Simulation summary

tarapacaite (K₂CrO₄), (001)-oriented surface, spin-restricted by r2SCAN meta-GGA → ionisation energy 5.6 eV
ordered Mg₀.₅Hg₀.₅Se (I-42d) by r2SCAN meta-GGA → net magnetization 0.0 μB/atom
ordered Hf₀.₂₅Ti₀.₇₅C (R-3m) by r2SCAN meta-GGA → shear modulus 189 GPa, Young's modulus 455 GPa
Ca₄Ni₃C₅ (C2/m) by r2SCAN meta-GGA → formation energy -0.3 eV per atom
chalcopyrite CuAlSe₂ by r2SCAN meta-GGA → net magnetization 0.0 μB/atom
Cd2Sn2AsP3 (C2) by a fit to the RPA's screening (on r²SCAN's bands) → range-separation parameter 1.18 Å⁻¹
SrTa₇O₉ (P4/mmm) by r2SCAN meta-GGA → bulk modulus B 237 GPa
NaLiGa₂Si₄O₁₂ (C2) by r2SCAN meta-GGA → largest eigenvalue of κ_lat (r2SCAN, phonon BTE, T = 300 K) 5.32 W/(m K)
Li2Sm2Si3 (Cmcm), (112) surface by r2SCAN meta-GGA → specific surface energy 1.1 J/m²
V4O9 (Pnma) by r²SCAN+U → volume 12 A^3/atom [lab value: volume = 11.76 Å³/atom (diffraction)]
IrGa2 (Fm-3m) by a learned potential, harmonic, on a structure that the potential relaxed and DFT didn't → minimum optical mode frequency at Γ from a machine-learning force field (MLFF, imaginary modes negative) 170 cm-1, MLIP highest zone-center phonon frequency without the non-analytical correction 194 cm-1, minimum phonon frequency over cell-doubling q-points with a machine-learned interatomic potential (negative values denote imaginary frequencies) 36 cm-1, imaginary soft-mode frequency from an ML potential (most negative value, 0 if none) 0 cm-1, upper limit of the phonon spectrum predicted by an ML potential 216 cm-1, average phonon frequency from a machine-learning interatomic potential 141 cm-1
1T-ZrSe₂ (P-3m1) by r²SCAN+rVV10 → volume 26 A^3/atom